DFT results

We ran mBJ on sylvanite AgAuTe₄ and found that its calculated electronic band gap is 0.0 eV. When it is measured, the band gap is 0 eV (metallic, no gap). We ran HSE06@PBE on Mg3Al2N4 (space group C2/c) (+3% biaxial strain in the (100) plane, other dimensions held) and found that its calculated smallest valence-to-conduction band gap at the same k-point is 3.445 eV.